Calculated properties

Q: What does r²SCAN+U give for TmCoO3 in Pnma?
A: The cell volume per atom is 9.9 Å³ per atom.
When TmCoO3 (Pnma) is measured, the volume is 10.13 Å³/atom (diffraction).

Task: estimate the r²SCAN result for MgPtO3 in R-3.
Answer: cell volume per atom 10.8 Å³ per atom

Q: What does r²SCAN give for the Mn-Ga compound MnGa2 in P-1, triclinic?
A: The cell volume per atom is 15.1 Å³ per atom.

Task: estimate the r²SCAN+rVV10 result for SnSb2Te3 in P3m1, trigonal.
Answer: cell volume per atom 32.1 Å³ per atom